Within r2SCAN, MgNbCu4 (F-43m) is found to have a density of states within about 0.2 eV of the Fermi level of 0.735 states/eV per atom.

Within PBEsol, NaMgBN2 (I-4m2) (-2.25% uniaxial strain along [001], other dimensions held) is found to have a lowest optical phonon at the zone centre (negative if imaginary) of 169.1 cm⁻¹, a mean electronic relative permittivity of 3.108, a long-wavelength refractive index (mean over directions) of 1.763 and a birefringence (extraordinary less ordinary index) of 0.230.

Cr2MoVN4 (P3m1) (+1.6% biaxial strain in the (0001) plane) was studied in HSE06, where its volume equals 8.7 Å³ per atom.

Within r2SCAN, CaSrBiAsO6 (R3) is found to have a volume of 13.3 Å³ per atom.

YScAl2N4 (P4mm) was studied in LDA (VWN) (remark: doubtful: the gap is so narrow that the bands may be crossed or inverted), where its calculated band gap equals 0.14 eV.

NbPdZn2 (P4/mmm) was studied in PBEsol (remark: doubtful: it relaxed to a cell whose proportions differ from the given one's by over 8%; without LO-TO splitting), where its highest zone-center phonon frequency equals 228 cm⁻¹.

Within PBEsol, HfO2 (C2/m) is found to have a formation energy of -3.45 eV per atom. In the lab, HfO2 (phase not stated) shows a formation enthalpy of -1140 kJ/mol (293 K).

Within PBEsol, Mn5Ga (Cmmm) is found to have a longitudinal speed of sound in a polycrystal of 6.481 km/s, a transverse speed of sound in a polycrystal of 3.440 km/s and an elastic Debye temperature of 512.9 K.

Within HSE06, Ti4RuPd (P4/mmm) ((001) in-plane biaxial strain of -3%) is found to have an energy relative to the unstrained cell of 23.17 meV/atom and a mean in-plane stress, positive in tension of -6.572 GPa.

Within PET-OMAD-S (machine-learned potential), ZrSiC2 (P3m1) ((0001) in-plane biaxial strain of +1.2%) is found to have a volume of 13.4 Å³ per atom.

B2NP (I-42d) was studied in SOGGA11, where its mean electron effective mass equals 0.31 electron masses.

Within r2SCAN, GeCdZn5Se7 (R3m) is found to have a formation energy of -0.67 eV per atom.

CdSnBi2 (I-42d) was studied in PBEsol, where its volume equals 37.5 Å³ per atom.

Within rSCAN, Zn3Al (Pm-3m) is found to have a volume of 14.9 Å³ per atom.

ZrGeO4 (Cmmm) was studied in PBEsol, where its calculated band gap equals 1.36 eV.

MoAs (P-6m2) was studied in r2SCAN, where its resistivity from phonons at 300 K (in the basal plane) equals 16.03 μΩ cm, its resistivity from phonons at 300 K (along c) equals 12.07 μΩ cm, its electron-phonon coupling constant λ equals 0.267 and its electrons' mean free path at 300 K equals 9.232 nm.

Within MACE-MPA-0 (machine-learned potential), BaAl2O4 (P6322) (+1.5% uniaxial strain along [0001]) is found to have a volume of 15.6 Å³ per atom. In experiments on unstrained BaAl2O4 (P6322), the volume is 14.88 Å³/atom (diffraction).

BaCaCu4In2 (Pmm2) was studied in SevenNet-l3i5 (machine-learned potential), where its bulk modulus equals 43 GPa.

Within HSE06, La2N (P-3m1) is found to have a lowest optical phonon at the zone centre (negative if imaginary) of 95.18 cm⁻¹.

ZnIn2ZrN4 (I-4) was studied in SevenNet-0+D3(BJ) (machine-learned potential), where its bulk modulus equals 130 GPa.

Within PBEsol+SOC, NbVRh2Pt2Zn2 (C222) is found to have a density of states within about 0.4 eV of the Fermi level of 0.641 states/eV per atom, a largest spin moment on one atom of 0.543 μB and a largest orbital moment on one atom, in size of 0.026 μB.

AuZrPO5 (C2/c) was studied in r2SCAN, where its density equals 5.965 g/cm³, its mean distance to the nearest neighbour equals 1.731 Å, its lattice constant a equals 7.537 Å, its lattice constant b equals 8.461 Å, its lattice constant c equals 7.823 Å and its β of the conventional cell equals 117.0 °.

Within LDA, TaAu3 (I4/mmm) is found to have a volume of 16.7 Å³ per atom.

SrHgSn (P6_3mc) (uniaxial strain ε = -2% along [0001]) was studied in r2SCAN, where its density of states within about 0.2 eV of the Fermi level equals 0.117 states/eV per atom, its energy relative to the unstrained cell equals 0.752 meV/atom and its uniaxial stress, positive in tension equals -0.462 GPa.

Within PBEsol, CoCrF6 (R-3) (on the lattice of CoWF6) is found to have a lowest optical phonon at the zone centre (negative if imaginary) of 67.17 cm⁻¹.

DyIrSi3 (I4mm) (+2% uniaxial strain along [100]) was studied in r2SCAN, where its calculated band gap equals 0.00 eV.

Within HSE06, Li2HgGeS2Te2 (Fmm2) (remark: doubtful) is found to have a mean electron effective mass of 0.23 electron masses.

CoCu8 (I4/mmm) was studied in PET-OMat-S (machine-learned potential), where its lowest optical phonon at the zone centre (negative if imaginary) equals 145.8 cm⁻¹.

Mg2RuZn (Imm2) was studied in HSE06, where its density of states within about 0.2 eV of the Fermi level equals 0.398 states/eV per atom and its mean Fermi velocity equals 5.685 10⁵ m/s.

Hf3GeO8 (Immm) was studied in r2SCAN (remark: doubtful: two programs disagree under PBEsol), where its static dielectric constant equals 26.0.

Zn2SSe (P-4m2) was studied in LDA, where its volume equals 19.9 Å³ per atom.

FePdNi4 (F-43m) was studied in PBEsol, where its density of states within about 0.2 eV of the Fermi level equals 1.168 states/eV per atom, its spin polarisation near the Fermi level equals -47.82 %, its shear modulus (Hill average) equals 96.03 GPa, its Young's modulus (Hill average) equals 249.3 GPa, its elastic constant C11 equals 315.4 GPa and its elastic constant C12 equals 150.8 GPa.